Simulation summary

Formula & Symmetry & System & expt. & Functional & Remark & Result \\
\hline
PdAu & R-3m & - & - & EAM (force field) & - & volume per atom 15.8 Å3/atom \\
Zr3W2 & I4/mmm & - & - & HSE03 & - & density of electronic states g(E) within roughly 0.2 eV on either side of the Fermi level 1.067 states/eV per atom \\
4H-ZnS & - & under +3.6% shear between [0001] and [1-100] & unstrained ZnS (phase not stated): electron mass 0.28 m_e (at Γ) & optB88-vdW & - & effective mass of electrons 0.16 m_0 \\
CuNiSbS3 & P212121 & -1% biaxial strain in the (001) plane & CuNiSbS3 (P212121): a = 4.9, b = 7.422, c = 12.508 Å (X-ray diffraction, on the paper's own axes); unstrained CuNiSbS3 (lapieite, P212121): density 4.966 g/cm³ (calculated from X-ray cell) & DFT-r2SCAN & - & lattice parameter along the a axis 4.851 Å; b-axis length 7.362 Å; lattice parameter c 12.43 Å; ρ 5.092 g/cm3; average nearest-neighbour interatomic distance 2.272 Å; minimum distance from Cu to its nearest neighbors 2.254 Å \\
N-Nb2O5 & C2/m, No. 12 & (001)-plane biaxial strain: -1.2% & unstrained Nb2O5 (amorphous): band gap 3.4 eV & DFT-HSE06 & - & calculated VBM–CBM gap 3.28 eV \\
TlCuO & P2_1/m, No. 11 & - & - & DFT-r2SCAN & doubtful & formation energy per atom -0.52 eV/atom \\
RuFeCoGa & P42/mmc & - & - & PBEsol+DMFT & - & calculated VBM–CBM gap 0.00 eV \\
chalcopyrite ZnSnAs2 & - & +0.8% uniaxial deformation along [110] & unstrained ZnSnAs2 (I-42d): band gap 0.7 eV (polycrystal, thermal gap from Arrhenius slope of high-temperature conductivity) & DFT-HSE06 & - & calculated VBM–CBM gap 0.66 eV \\
theta-Al2O3 & C2/m & - & Al2O3 (R-3c): exciton binding 0.13 eV (from a model of the critical points, by vacuum ultraviolet spectroscopy); Al2O3 (corundum, R-3c): refractive index 1.767 (ceramic, at 532 nm, prism coupling) & HSE06+BSE & - & binding energy of the first direct exciton 0.548 eV; energy of the lowest optically active exciton 6.322 eV; BSE refractive index at 589 nm 1.773 \\
YZnAl & P6_3/mmc, No. 194 & (0001)-plane biaxial strain: -3.6% & - & SevenNet-0 (machine-learned potential) & - & E(ε) − E(0) 19.53 meV per atom; direction-averaged in-plane stress σ_ip (positive for tension) -3.873 GPa \\
MgPbZn2Se4 & I-42m, No. 121 & - & - & AM05 & - & calculated lowest direct band-gap energy E_dir 1.825 eV \\
hexagonal CaH2 & - & initial structure: P63/mmc & - & OFR2 & - & median photon energy hν for optical transitions 5.510 eV \\